DFT results

In the lab, SnP2S6 (R3) shows a band gap of 2.3 eV (layered rhombohedral R3, single crystal, UV-Vis-NIR transmission). At the HSE06 level, SnP2S6 in R3 shows a computed band gap of 2.2 eV.
According to r2SCAN, IrRhO$_4$ in Cmmm, orthorhombic has a largest atomic moment of 0.18 μB, a magnetisation of 0.00 T, a size of the spin polarisation at Fermi level of 0.00 % and a lead of parallel spins over the best other order of -6 meV per magnetic atom.
At the r2SCAN+rVV10 level, the PtLaSr(101) surface in Pnma, orthorhombic shows a surface energy of 0.8 J/m².
At the r2SCAN level, Nb$_2$TiZnO$_8$ in C2/c, monoclinic shows a formation energy of -2.8 eV per atom.